First-principles data

MgNi2Sb2Zr in R3m by WC (remark: doubtful: the gap is so narrow that the bands may be crossed or inverted) => computed VBM–CBM gap 0.03 eV
antimony selenide bromide in P6_3mc by rev-vdW-DF2 => computed VBM–CBM gap 0.84 eV; vs experiment: SbSeBr (SbSI type, Pnma): band gap 1.84 eV
Zn4GaAlO7 in P63/mmc, on the lattice of Zn4InAlO7 by WC => computed VBM–CBM gap 1.06 eV
AlAs4Ga5Sb2 in P3m1, biaxial ε_∥ = +2.4%, (0001) plane by rSCAN => computed VBM–CBM gap 0.00 eV
AlCu2O2Se2Y in P4mm by SCAN+rVV10 => computed VBM–CBM gap 0.00 eV
Cl6MgZn2 in C2/m by r²SCAN+rVV10 => computed VBM–CBM gap 5.06 eV
AgAs2K5 in R-3m, same cell size and shape as Rb5AgAs2 by hybrid DFT (HSE06) => computed VBM–CBM gap 0.79 eV
Pb3CdS4 in Pmm2 by HSEsol => computed VBM–CBM gap 0.79 eV
Ag2Cl6NaSc in R3, pressurized to 6 GPa by DD-r²SCANH => computed VBM–CBM gap 5.60 eV
Al2Ir in I41/amd by DFT (r2SCAN) => computed VBM–CBM gap 0.00 eV
Al2La4O in I4/mmm, same cell size and shape as La4In2O by hybrid DFT (HSE06) => computed VBM–CBM gap 0.00 eV
PdSb3Ta2 in P-4m2 by DFT (r2SCAN) => computed VBM–CBM gap 0.00 eV
SSeSn in Pm by HSEsol => computed VBM–CBM gap 1.37 eV; vs experiment: SSeSn (alloy, P-3m1): band gap 1.59 eV (nanostructure, diffuse reflectance)
PtSSe in R3m, R3m site ordering, fraction of unlike pairs = 12% by HSE06+D3(BJ) => computed VBM–CBM gap 0.89 eV
Cd3Ti5 in Cmmm by DFT (PBEsol) => computed VBM–CBM gap 0.00 eV
Al7P6Sb in Cm, at 1 GPa by r²SCANh => computed VBM–CBM gap 1.28 eV
Ga5As2Sb3 in I-4m2 by DFT (PBEsol) => computed VBM–CBM gap 0.00 eV
BaLi2O2 in I4_1/amd by hybrid DFT (HSE06) => computed VBM–CBM gap 4.22 eV
SrMnSb2 in P4/nmm by EV93 => computed VBM–CBM gap 0.00 eV
As2OSr4 in I4mm by hybrid DFT (HSE06) => computed VBM–CBM gap 1.82 eV
SO2 in Aea2, at 2 GPa by r²SCAN+D3(BJ) => computed VBM–CBM gap 2.53 eV
LuTl6Y in P4/mmm by DFT (LDA) => computed VBM–CBM gap 0.00 eV
VTaS4 in P2/c by DFT (r2SCAN) (remark: doubtful: a missing or small moment may come from starting with too little spin, or none) => computed VBM–CBM gap 0.00 eV
SSbScTe2 in Imm2 by DFT (r2SCAN) => computed VBM–CBM gap 0.00 eV
CoIr2W in Amm2 by hybrid DFT (HSE06) => computed VBM–CBM gap 0.00 eV
S3Se5Ti3V in P3m1, uniaxial strain ε = +1.5% along [1-100] by BEEF-vdW => computed VBM–CBM gap 0.00 eV
Al2InO6Sc in Cm, same cell size and shape as InGaAl2O6 by hybrid DFT (HSE06) => computed VBM–CBM gap 4.71 eV
MoNb2S2Se4 in P3m1 by HSE06+D3(BJ) => computed VBM–CBM gap 0.00 eV
Al8Ir in I4/mmm, under biaxial strain of -2.25% in the (110) plane, other dimensions fixed by HISS => computed VBM–CBM gap 0.00 eV
C4H10S in P1 by SCC-DFTB+LJ (tight binding) => computed VBM–CBM gap 4.34 eV
NiSe4Y5 in I4/m, biaxial ε_∥ = +2.4%, (001) plane by HISS => computed VBM–CBM gap 0.00 eV
Br6CdSn in P-3 by HSE03 => computed VBM–CBM gap 1.37 eV